Formula; Symmetry; observed; Theory; Volume per atom [Å^3/atom]
rhombohedral Sr₃LuIrO₆ (strontium lutetium iridium oxide); R3̄c; -; r2SCAN; 14.1
orthorhombic intermetallic Ti₅Rh₆Zn; Immm; -; r2SCAN; 14.5
Ca2NiRh3Sn4; P-4m2; -; r2SCAN; 21.1
cubic intermetallic RhCuZnGa; F4̄3m; -; r2SCAN; 13.1
triclinic C₁₁H₁₃ClN₂O; P1̄; volume = 9.93 Å³/atom (296 K, diffraction); r²SCAN+rVV10; 9.3
triclinic C₂₅H₃₀Ag₂B₂F₈N₁₀O₂; P1; -; r²SCAN+rVV10; 9.3
monoclinic Na₃Sc₂SbS₆; C2/m; -; r2SCAN; 21.0
triclinic K₄ZnO₃ (potassium zinc oxide); P1̄; -; r2SCAN; 19.1
rhombohedral Rb₂KSbF₆; R3; -; r2SCAN; 19.6
orthorhombic CaAu₄Ge (calcium gold germanide); Pmma; -; r2SCAN; 20.0
Ce2UTaN4; P2/m; -; r2SCAN; 13.9
Zr2NbPt; P4/mmm; -; r2SCAN; 19.2
monoclinic Ca₂Fe₂P₂N; C2/m; -; r2SCAN; 16.4
orthorhombic intermetallic Ba₃Ca₄Ag₄; Immm; -; r2SCAN; 35.7
monoclinic HfTa₂Se₆ (hafnium tantalum selenide); C2/m; -; r²SCAN+rVV10; 23.0
rhombohedral intermetallic YCoNi₂; R3̄m; -; r2SCAN; 14.3
orthorhombic BaNi₂As₄ (barium nickel arsenide); Immm; -; r2SCAN; 21.1
tetragonal Ba₂IrPt₃Sb₄ (barium iridium platinum antimonide); P4̄m2; -; r2SCAN; 24.1
orthorhombic intermetallic Rb₃In₂Bi₃; Cmcm; -; r²SCAN+rVV10; 38.2
Sr2Fe2P2N; C2/m; -; r2SCAN; 18.4
trigonal LaScCu₂Ge₂ (lanthanum scandium copper germanide); P3̄m1; -; r2SCAN; 19.0
hexagonal intermetallic Fe₃Ni₁₃; P6̄m2; -; r2SCAN; 10.8
rhombohedral Cu₂MnSn₃S₈ (copper manganese tin sulfide); R3̄m; -; r2SCAN; 20.3
monoclinic Rb₂BrF₆; C2/m; -; r2SCAN; 17.2
BaAg8S5; P21/m; volume = 20.58 Å³/atom (diffraction); r2SCAN; 20.9
orthorhombic Ca₂Cu₂As₃ (calcium copper arsenide); Cmcm; -; r2SCAN; 19.9
tetragonal Ca₂Ru₇B₈ (calcium ruthenium boride); P4₂/m; -; r2SCAN; 12.1
rhombohedral intermetallic Ba₂CaPd₉; R3̄m; -; r2SCAN; 19.7
rhombohedral Li₃NpS₃ (lithium neptunium sulfide); R3̄; -; r2SCAN; 20.4
tetragonal intermetallic NiRh₄Cu; P4/mmm; -; r2SCAN; 13.0
monoclinic LiTl₂CeBr₆ (lithium thallium cerium bromide); P2₁/c; -; r²SCAN+U; 32.9
Hf2Zn3Ga3; Pmmm; -; r2SCAN; 16.1